Calculated properties

rigid-ion Morse (force field) gives Cu4SrBaO4 (I-4m2) (remark: doubtful: it relaxed to a cell whose proportions differ from the given one's by over 8%) a volume per atom of 14.9 Å3/atom.

MS1 predicts that hafnia (Pmn21) has a volume per atom of 11.1 Å3/atom. In the lab, HfO2 (P21/c) shows a volume of 11.53 Å³/atom (diffraction).

PBEsol predicts that Ge3SnTe4 (R-3m) has a volume per atom of 27.0 Å3/atom.

MEAM (force field) gives Si7C (P-4m2) a volume per atom of 17.6 Å3/atom.

r2SCAN predicts that Si5C (Imm2) (at 4.5 GPa) has a volume per atom of 15.8 Å3/atom.

optB86b-vdW gives zinc blende ZnO (-1.6% uniaxial strain along [110]) a volume per atom of 12.0 Å3/atom. Measurements on unstrained ZnO (P63mc) find a volume of 11.90 Å³/atom (298 K, diffraction).

r2SCAN+D3(BJ) gives GaBiTeO6 (P312) a volume per atom of 12.7 Å3/atom.

GFN1-xTB (tight binding) gives pyrite-type SiN2 (-1.2% biaxial strain in the (001) plane) a volume per atom of 7.5 Å3/atom.

SCAN predicts that zinc blende mercuric selenide (F-43m) (-2% biaxial strain in the (110) plane) has a volume per atom of 28.5 Å3/atom. As measured, unstrained HgSe (F-43m) has a volume of 28.15 Å³/atom (diffraction).

LDA predicts that Ti3C2N (I4/mmm) has a volume per atom of 9.5 Å3/atom.

PBEsol predicts that AuAsO2 (P21/m) (+0.8% biaxial strain in the (001) plane) has a volume per atom of 14.6 Å3/atom.

GFN1-xTB (tight binding) gives zinc blende gallium(III) nitride (+0.75% uniaxial strain along [111]) a volume per atom of 13.0 Å3/atom. In the lab, unstrained GaN (P63mc) shows a volume of 11.52 Å³/atom (diffraction).

PBEsol predicts that Mg2ZnO3 (P4/nmm) (+3% uniaxial strain along [100]) has a volume per atom of 9.6 Å3/atom.

PBEsol predicts that GaCd2AuO4 (I-42m) has a volume per atom of 14.8 Å3/atom.

PET-OMat-S (machine-learned potential) predicts that MgCa2PAs (Cmc21) has a volume per atom of 24.8 Å3/atom.

r2SCAN+SOC gives Zn4AuTi (P6/mmm) a volume per atom of 14.9 Å3/atom.

r2SCAN predicts that ZnAgAu2 (P4/mmm) has a volume per atom of 16.5 Å3/atom.

LDA predicts that IrKS2 (P-3m1) has a volume per atom of 19.3 Å3/atom.

BLYP gives YBaF5 (P4/mmm) (-2.25% biaxial strain in the (001) plane) a volume per atom of 14.8 Å3/atom.

PBEsol predicts that marcasite-type osmium diantimonide has a volume per atom of 21.3 Å3/atom. Experiment gives OsSb2 (Pnnm) a volume of 20.95 Å³/atom (diffraction).

HSE03 predicts that LaLi4In (Cmmm) has a volume per atom of 22.6 Å3/atom.

BEEF-vdW predicts that PdWHf2 (P4/mmm) (+4.5% uniaxial strain along [110]) has a volume per atom of 18.9 Å3/atom.

r2SCAN+SOC gives ZnIn2Hf (I-4m2) a volume per atom of 20.3 Å3/atom.

SCAN predicts that SrNa2SbH (P4/mmm) has a volume per atom of 23.7 Å3/atom.

PBEsol gives Cu2AlGaCl8 (C2) a volume per atom of 24.9 Å3/atom.

r2SCAN gives AgCs4I3 (Cmmm) (at 2 GPa) a volume per atom of 49.8 Å3/atom.

HSE06 gives Ga5P2As2Sb (R3m) (at 3 GPa) a volume per atom of 22.2 Å3/atom.

PBEsol predicts that ordered PbSe0.8Te0.2 (R-3m) (at 2 GPa) has a volume per atom of 28.3 Å3/atom.

HISS predicts that Zn2Sn4S3Se3 (P3m1) has a volume per atom of 31.4 Å3/atom.

PET-OMAD-S+D3(BJ) (machine-learned potential) gives Al2Ga5PAs6 (R3m) a volume per atom of 21.7 Å3/atom.

LDA gives hafnium oxysulfide (P4/nmm) a volume per atom of 12.9 Å3/atom.

r2SCAN gives K4SiGeP4 (I222) (+1% uniaxial strain along [001]) a volume per atom of 28.0 Å3/atom.